Formula; Symmetry; System; Functional; Result; expt.
europium cobalt silicide (EuCo2Si2); I4/mmm, #139; -; LDA (VWN); computed bandgap energy 0.00 eV; band gap 0 eV (a metal, no gap)
ordered ZnS0.5Se0.5; P3m1, #156; -; revTPSS; computed bandgap energy 1.59 eV; -
Mn3Ni2AgP3; Amm2; -; DFT (PBEsol); "N(E) within ~0.2 eV of EF 0.637 states/eV per atom; degree of spin polarisation around EF -30.25 %; maximum site-projected spin moment 2.211 μ_B"; -
Al-Zn compound Al2Zn; I4/mcm, #140; at 9 GPa; DFT (PBEsol); "unit-cell parameter a 5.991 angstrom; c-axis length 4.882 angstrom; mass per unit volume 4.524 g cm⁻³; average distance from each atom to its closest neighbor 2.534 angstrom; mean distance between the zinc site and the 10 closest atoms 2.553 angstrom"; -